Simulation summary

Q: What does r2SCAN give for Fe$_{7}$Co$_{2}$ (#164)?
A: The volume is 11.5 Å3/atom.

Q: What does r²SCAN+rVV10 give for Cs$_{2}$Ag$_{2}$TiS$_{4}$ (#132)?
A: The volume is 27.2 Å3/atom.
Experimentally, it has a volume of 27.35 Å³/atom (153 K, diffraction).

Task: estimate the r2SCAN result for LaGaTeO$_{6}$ (#163).
Answer: volume 13.4 Å3/atom

Task: estimate the r²SCAN+rVV10 result for LiSb$_{2}$Te$_{4}$ (#166).
Answer: volume 29.8 Å3/atom

Q: What does r²SCAN+rVV10 give for SrPtIn$_{4}$ (#63)?
A: The volume is 24.2 Å3/atom.

Task: estimate the r²SCAN+U result for Ni$_{3}$MnO$_{6}$ (#65).
Answer: volume 9.5 Å3/atom

Q: What does r2SCAN give for Ti3Al2O (P4132)?
A: The volume is 13.6 Å3/atom.

Task: estimate the r2SCAN result for Ho$_{4}$SeS$_{2}$ (#166).
Answer: volume 23.4 Å3/atom

Q: What does r²SCAN+rVV10 give for fluorite-type radium fluoride?
A: The volume is 21.4 Å3/atom.
As measured, it has a volume of 21.52 Å³/atom (diffraction).

Task: estimate the r2SCAN result for Ba$_{3}$AgCd$_{2}$In (#63).
Answer: volume 35.2 Å3/atom

Q: What does r2SCAN give for Co$_{5}$Ga (#12)?
A: The volume is 11.3 Å3/atom.

Q: What does r²SCAN+rVV10 give for beta-tantalum oxynitride (#14)?
A: The volume is 10.6 Å3/atom.
In the lab, TaON (P21/c) shows a volume of 10.76 Å³/atom (diffraction).

Task: estimate the rev-vdW-DF2 result for NaHgF$_{3}$ (#161).
Answer: volume 15.1 Å3/atom

Q: What does HSE06 give for ZnAl$_{2}$GeN$_{4}$ (#31)?
A: The volume is 10.9 Å3/atom.

Q: What does r²SCAN+rVV10 give for CuCd2GaTe4 (I-4)?
A: The volume is 30.6 Å3/atom.

Task: estimate the PBE0 result for smirnite (Bi$_{2}$O$_{2}$(TeO$_{3}$)).
Answer: volume 17.0 Å3/atom
Measurements on Bi2O2(TeO3) (Aem2) find a volume of 16.48 Å³/atom (diffraction).

Task: estimate the PBEsol result for Ti$_{3}$N$_{2}$ (#167).
Answer: volume 10.9 Å3/atom

Task: estimate the r²SCAN+rVV10 result for β-cobalt.
Answer: volume 10.7 Å3/atom
Measurements on it find a volume of 11.13 Å³/atom (291 K, diffraction).

Task: estimate the r2SCAN result for Ca4RhIn (P-1) (no spin).
Answer: volume 29.7 Å3/atom

Task: estimate the r²SCAN+rVV10 result for hafnium triselenide (#11).
Answer: volume 23.6 Å3/atom

Task: estimate the r2SCAN result for ZrFe$_{4}$Si$_{2}$ (#58).
Answer: volume 13.4 Å3/atom

Task: estimate the r2SCAN result for Y$_{8}$P$_{3}$S$_{4}$ (#166).
Answer: volume 23.0 Å3/atom

Task: estimate the r²SCAN+rVV10 result for Ta$_{2}$S$_{9}$ (#2).
Answer: volume 22.3 Å3/atom

Q: What does r2SCAN give for Nd$_{3}$Ta$_{2}$N$_{6}$ (#139) (spin-restricted)?
A: The volume is 14.7 Å3/atom.